{"formula": "Cu₂FeTiSe₄", "sg": "I4̄2m", "xc": "r2SCAN meta-GGA", "volume [Å³ per atom]": 21.9}
{"formula": "cubic ZrO2", "sg": "Fm-3m", "xc": "DFT (PBEsol)", "Hill-averaged shear modulus GH [GPa]": 110.3, "E_VRH [GPa]": 289.1, "C11 [GPa]": 548.9, "C12 [GPa]": 107.2, "C44 [GPa]": 66.52, "expt.": "Young's modulus 200 GPa (cubic, ceramic, 293 K), C11 410 GPa (cubic, single crystal), C12 110 GPa (cubic, single crystal, Y2O3-stabilised, 4-20 wt% Y2O3), C44 60 GPa (cubic, single crystal); ZrO2 (baddeleyite, P21/c): shear modulus 97 GPa"}
{"formula": "hafnium titanate", "sg": "P4̄m2", "xc": "r2SCAN+rVV10", "remark": "doubtful: it includes the strain energy of another functional's geometry", "ΔEf [eV atom⁻¹]": -3.57, "expt.": "HfTiO4 (orthorhombic alpha-PbO2 type, disordered, Pbcn): formation enthalpy -2034 kJ/mol (powder, 298 K, oxide-melt solution calorimetry with tabulated oxide enthalpies)"}
{"formula": "ZnLiAl", "sg": "P4mm", "xc": "DFT-LDA", "calculated band gap Eg [eV]": 0.00}
{"formula": "paraelectric LN", "case": "+0.5% biaxial strain parallel to (0001)", "xc": "SevenNet-0 (machine-learned potential)", "volume [Å³ per atom]": 11.2, "expt.": "unstrained LiNbO3 (R-3c): volume 10.29 Å³/atom (diffraction)"}
{"formula": "zinc blende ZnS", "case": "-1% biaxial strain parallel to (001)", "xc": "PET-OMAD-S (machine-learned potential)", "E(ε) − E(0) [meV atom⁻¹]": 1.107, "average in-plane stress (tensile positive) [GPa]": -0.923}
{"formula": "2H-molybdenum(IV) telluride", "xc": "HSE06@PBE", "calculated min. direct gap [eV]": 1.459, "expt.": "smallest direct gap 1.06 eV (roughly, as the A exciton's energy, at an unstated temperature, by spectroscopic ellipsometry, on exfoliated multilayer flakes)"}
{"formula": "InAlPAs", "sg": "Pmm2", "xc": "r2SCAN meta-GGA", "calculated min. direct gap [eV]": 1.569}